Simulation summary

When Ti4MoWNi2 (space group P4/mmm) is calculated with GGA-PBEsol, the near-Fermi-level density of states (DOS, window half-width ≈ 0.2 eV) is 0.937 states/eV per atom, the shear modulus (VRH average) is 58.35 GPa, the modulus of elasticity (Hill average) is 158.0 GPa, the elastic stiffness constant C11 is 272.8 GPa, the elastic stiffness constant C12 is 158.1 GPa and the elastic stiffness constant C13 is 119.5 GPa.
When TaMoMn (space group Imma) is calculated with r²SCAN, the near-Fermi-level density of states (DOS, window half-width ≈ 0.2 eV) is 0.748 states/eV per atom, the spin polarization around the Fermi energy is 36.86 % and the largest atomic spin magnetic moment is 2.229 μB.
When Au6BBi2 (space group Fm-3m) is calculated with r²SCAN, the mass density is 15.57 g cm⁻³, the ⟨dNN⟩ is 2.459 Å, the length of lattice vector a is 8.824 Å and the average distance from the Au site to the atoms in its nearest-neighbour shell is 2.270 Å.
We ran MACE-MPA-0 (machine-learned potential) on Ti2Co3Si (space group P6_3/mmc) and found that its elastic stiffness constant C44 is 45.04 GPa, its νH is 0.331, its isotropic aggregate VP is 6.698 km/s, its shear sound speed (polycrystalline) is 3.363 km/s and its Debye temperature (elastic) is 486.9 K.
We ran HSE on SrCaMgH6 (space group P3m1) and found that its average volume per atom is 11 Å³ per atom.
When tetraiodomethane (space group I-42m) is calculated with LDA+SOC, the average electron effective mass is 0.96 m_e.
We ran r²SCAN on CrGaF6 (space group P-3) and found that its magnetic moment is 0.4 μ_B/atom.
We ran r²SCAN on SrWF6 (space group C2/m) (remark: doubtful: it includes the strain energy of another functional's geometry) and found that its formation energy per atom is -3.1 eV atom⁻¹.
We ran GGA-PBEsol on W5Cu (space group P4/mmm) and found that its average volume per atom is 15 Å³ per atom.
We ran PET-OMat-S (machine-learned potential) on RbSnTe2 (space group I4/mcm) and found that its formation energy per atom is -0.6 eV atom⁻¹.
When LiTaRuSi (space group F-43m) is calculated with SG4, the elastic stiffness constant C44 is 140.4 GPa, the νH is 0.288, the isotropic aggregate VP is 5.860 km/s, the shear sound speed (polycrystalline) is 3.195 km/s and the Debye temperature (elastic) is 446.6 K.
We ran GGA-PBEsol on K2CaCl4 (space group I4/mmm) and found that its formation energy per atom is -2.2 eV atom⁻¹.
When Ba2BiTaO6 (space group R-3) is calculated with HSE, the length of lattice vector a is 6.079 Å, the lattice constant c is 14.70 Å, the mass density is 8.057 g cm⁻³, the ⟨dNN⟩ is 2.172 Å, the shortest bond length from O to its first coordination sphere is 1.993 Å and the maximum first-shell bond length around oxygen is 1.993 Å.
When B2 iron monoaluminide (under biaxial strain of -0.8% in the (111) plane) is calculated with HSE (remark: doubtful: the run may have ended in a false, metastable or unconverged electronic or spin state), the near-Fermi-level density of states (DOS, window half-width ≈ 0.2 eV) is 0.443 states/eV per atom, the spin polarization around the Fermi energy is 14.60 % and the largest atomic spin magnetic moment is 1.684 μB. Experiment gives unstrained FeAl (Pm-3m) an ordered moment of 0 μB (for Fe).
When Al3Mo2Cu (space group P4/mmm) is calculated with rev-vdW-DF2, the near-Fermi-level density of states (DOS, window half-width ≈ 0.2 eV) is 0.545 states/eV per atom.
We ran GGA-PBEsol on Pb2Te5 (space group C2/m) and found that its average volume per atom is 34 Å³ per atom.
When Y3AsS3 (space group Cm) (cell parameters taken from In3AsS3) is calculated with GGA-PBEsol, the E_onset (α = 10 μm⁻¹) is 1.756 eV, the reflectance at 589 nm is 28.37 %, the index of refraction at 589 nm is 3.162, the extinction coefficient at 589 nm is 0.579, the index of refraction at 193 nm is 1.571 and the extinction coefficient at 193 nm is 1.711.
When MoNiCu5 (space group Cm) is calculated with GGA-PBEsol, the average volume per atom is 12 Å³ per atom.
We ran WC on Tl4CdHgS4 (space group P2/m) (on the lattice of Tl4CdHgSe4) and found that its theoretical bandgap energy is 0.9 eV.
We ran GGA-PBEsol on RbKBrI (space group P4/mmm) (under biaxial strain of -0.8% in the (110) plane) and found that its length of lattice vector a is 4.877 Å, its lattice constant c is 6.978 Å, its mass density is 3.315 g cm⁻³, its ⟨dNN⟩ is 3.432 Å, its shortest bond length from K to its first coordination sphere is 3.432 Å and its maximum first-shell bond length around potassium is 3.489 Å.
We ran r²SCAN on CaPt2AlSn (space group P4/nmm) (remark: without LO-TO splitting) and found that its highest optical phonon frequency at Γ is 309 cm-1.
When Cr4Cu2CN (space group Pmm2) (+1.5% uniaxial strain along [001], other dimensions held) is calculated with PET-OMat-S (machine-learned potential), the strain energy is 1.432 meV atom⁻¹ and the uniaxial normal stress (compression negative) is 2.820 GPa.
We ran PBEsol+D3(BJ) on C10H12N2 (space group P2_1/c) and found that its average electron effective mass is 1.51 m_e.
When BaCuSO (space group Pmmm) is calculated with MACE-MPA-0 (machine-learned potential), the shear modulus (VRH average) is 25.35 GPa, the modulus of elasticity (Hill average) is 67.58 GPa, the νH is 0.333, the isotropic aggregate VP is 4.503 km/s, the shear sound speed (polycrystalline) is 2.254 km/s and the Debye temperature (elastic) is 274.1 K.
We ran GGA-PBEsol on HfVS3Te (space group P3m1) (under biaxial strain of +1.5% in the (0001) plane) and found that its magnetic moment is 0.2 μ_B/atom.
When Ca2ZrSnS6 (space group P21/c) (+1.6% biaxial strain in the (001) plane) is calculated with PET-OMat-S (machine-learned potential), the average volume per atom is 23 Å³ per atom.
When TiSiC2 (space group R3m) (R3m atomic arrangement with 12% mixed pairs) is calculated with GGA-PBEsol, the formation energy per atom is -0.2 eV atom⁻¹.
We ran HSE on HoCo3Cu2 (space group P6/mmm) and found that its theoretical bandgap energy is 0.0 eV.
We ran r2SCAN+rVV10 on Sr2Ca2Bi2Se (space group I4/mmm) (at p = 4 GPa) and found that its median optical transition energy E_med is 3.304 eV.
When lithium orthotellurate (space group R-3) is calculated with B1WC, the theoretical lowest direct bandgap is 5.196 eV.
We ran HSE on Cu2CoSn (space group F-43m) (cell parameters taken from Au2CoSn) and found that its theoretical bandgap energy is 0.0 eV.
When tungstic oxide (space group P-42_1m) is calculated with r2SCAN+rVV10, the theoretical lowest direct bandgap is 1.464 eV. When WO3 (P21/c) is measured, the smallest direct gap is 3.5 eV (direct optical gap, photoelectrochemical).